Simulation summary

r2SCAN meta-GGA predicts that the (10-10) surface of cinnabar-type mercury selenide (t_film = 9.8 Å) has a valence band maximum below the vacuum level of 6.07 eV. As measured, HgSe (F-43m) has an ionisation energy of 5.8 eV (photoelectric threshold).
rigid-ion Morse (force field) predicts that Mg2SiGeO6 in Cm has a volume of 9.9 Å³ per atom.
GGA-PBEsol predicts that MoW2O9 in P-3m1 has a crystal density of 6.150 g/cm^3, an average distance from each atom to its closest neighbor of 1.896 Å, a lattice parameter a of 5.368 Å, a lattice constant c of 6.574 Å, an average nearest-neighbor distance around W (CN = 6) of 1.900 Å and an average nearest-neighbor distance around Mo (CN = 6) of 1.894 Å.
GGA-PBE predicts that the point defect V(N)^0 in layered hexagonal aluminum nitride in P63/mmc (32-atom host supercell) (remark: doubtful) has a net spin magnetisation per cell of 0.125 μB and a max. atomic spin moment ms of 0.004 μB.
Stillinger-Weber (force field) predicts that mercury telluride in F-43m has a volume of 33.7 Å³ per atom. Experimentally, it has a volume of 33.85 Å³/atom (diffraction).
GGA-PBE gives the point defect S(N) (next to 1 Cr and 3 Fe) in FeCrN2 in P3m1 (dopant: S, 5.56%) a lattice parameter a of 3.050 Å, a lattice constant c of 5.074 Å, an average distance from the dopant site to its 4 nearest neighbors of 2.291 Å and a volumetric strain based on volume per atom of 1.646 %.
rVV10 predicts that the (100) surface of NiCo2VSi2 in Pmn21 (t_film = 5.4 Å) has a D(E) averaged from about 0.2 eV below to about 0.2 eV above EF of 0.961 states/eV per atom.
PBE+D3(BJ) gives a 2D sheet of TaSSe in P63mc (2-layer) (remark: doubtful) a workfunction of 5.48 eV.